Calculated properties

TmAsO4 (space group I41/amd) was studied in HSE06 (remark: 4f levels left out), where its calculated least direct gap equals 6.04 eV and its calculated band gap with spin-orbit coupling equals 6.04 eV.
tetragonal CaThAs2O8 (space group No. 119) was studied in r²SCAN, where its shear modulus equals 46 GPa and its Young's modulus equals 124 GPa.
Within r²SCAN, monoclinic ZnCu2SiO4 (space group No. 7) is found to have a bulk modulus of 99 GPa.
Within r2SCAN+rVV10, the (0001) surface of Nd3Dy (space group P63/mmc) is found to have a work function of 3.42 eV.
Within r²SCAN, hexagonal Y8Si11 (space group No. 187) is found to have a shear modulus of 16 GPa and a Young's modulus of 45 GPa.
cubic SnNiCoSc (space group No. 216) was studied in r²SCAN, where its shear modulus equals 77 GPa and its Young's modulus equals 194 GPa.
Within r2SCAN+U, Sr2CrSbO6 (space group I4/m) is found to have a net magnetic moment of 0.00 μB per atom.
tetragonal MnK2Cl2F4 (space group No. 139) was studied in r2SCAN+U+rVV10 (remark: the magnetic order is undecided), where its largest atomic moment equals 2.57 μB, its magnetisation equals 0.00 T and its lead of parallel spins over the best other order equals 0.0 meV per magnetic atom.
tetragonal ordered Mg0.5Cd0.5SiP2 (space group No. 82) was studied in G₀W₀@r2SCAN (with r2SCAN's spin-orbit coupling added), where its calculated least direct gap by G0W0 with spin-orbit coupling equals 2.30 eV and its calculated excess of the least direct gap over the band gap by G0W0 with spin-orbit coupling equals 0.00 eV.
Within r²SCAN, orthorhombic CdNiZr (space group No. 63) is found to have a shear modulus of 49 GPa and a Young's modulus of 128 GPa.
rhombohedral K2Sn2O3 (space group R-3m) was studied in derived from HSE06, and from the study of doping limits (r2SCAN+rVV10, against HSE06's band edges), where its span between the two doping limits equals 2.42 eV.
triclinic Al22PrO34 (space group No. 1) was studied in r²SCAN, where its formation energy equals -3.25 eV per atom.
Within r²SCAN, orthorhombic Sn2IrPr (space group No. 71) is found to have an adsorption energy of H2O by r2SCAN of -0.87 eV, an adsorption energy of NH3 by r2SCAN of -0.99 eV and an adsorption energy of H2O less that of NH3 by r2SCAN of 0.121 eV.
CrB-type ScSi was studied in r²SCAN, where its shear modulus equals 76 GPa and its Young's modulus equals 184 GPa.
orthorhombic Nb3CaO6 (space group No. 71) was studied in r²SCAN, where its net magnetic moment equals 0.00 μB per atom.
a (100)-oriented monoclinic TlLi2Br5 surface (space group No. 8) was studied in r2SCAN+rVV10, where its surface energy equals 0.13 J/m².
Within r2SCAN+U, orthorhombic CuSr2F6 (space group No. 64) is found to have a shear modulus of 31 GPa and a Young's modulus of 82 GPa.
Within r²SCAN, tetragonal InZn2Zr2 (space group No. 127) is found to have a formation energy of -0.37 eV per atom.
Rh was studied in r²SCAN, where its volume equals 13.7 Å³ per atom. As measured, Rh (Fm-3m) has a volume of 13.75 Å³/atom (diffraction).
Within learned potential, on a structure that it relaxed and DFT didn't, a (110)-oriented monoclinic GaAu2Te3 surface (space group No. 9) is found to have an adsorption energy of OH by a learned potential, on a structure that it relaxed and DFT didn't of 0.57 eV.
Within the study of a defect (r2SCAN+rVV10, against HSE06's band edges), Co on Ag's site in Ag2HgGeSe3S (space group Cm) is found to have a defect's formation energy in mid-gap, under the growth that favours it of 0.36 eV.
ThSn2 (space group Cmcm) was studied in r²SCAN, where its shear modulus equals 43 GPa and its Young's modulus equals 108 GPa.
The (010) surface of SiSe (space group Cmc21) was studied in r²SCAN, where its ionization potential equals 4.92 eV.
trigonal HfZnN2 (space group No. 156) was studied in r2SCAN+rVV10, where its density equals 9.44 g/cm³, its energy above competing phases equals -66 meV/atom and its cohesive energy equals 5.72 eV/atom.
Within r²SCAN, a (102)-oriented tetragonal SnLaO surface (space group No. 129) is found to have a surface energy of 0.73 J/m².
triclinic Ga20La12O47S (space group No. 1) was studied in HSE06, where its formation energy equals -2.56 eV per atom.
a (111)-oriented cubic Al2IrLi surface (space group No. 225) was studied in RPBE, where its adsorption energy of CO by RPBE equals -0.953 eV.
a (010)-oriented orthorhombic Al2Au3Sr3 surface (space group No. 63) was studied in r²SCAN, where its work function equals 2.35 eV.
Within r2SCAN+rVV10, a (111)-oriented cubic Tc2MoTi surface (space group No. 225) is found to have a surface energy of 3.58 J/m².
a (100)-oriented orthorhombic Cu2GeS3 surface (space group No. 44) was studied in r²SCAN, where its surface energy equals 0.38 J/m².
Within r2SCAN+rVV10, a (211)-oriented tetragonal ordered Cd0.5Zn0.5SnAs2 surface (space group No. 82) is found to have a surface energy of 0.75 J/m².
orthorhombic HgBaSe2 (space group No. 26) was studied in r2SCAN+rVV10, where its calculated band gap equals 1.16 eV. When it is measured, the band gap is 1.56 eV (optical diffuse reflectance spectroscopy).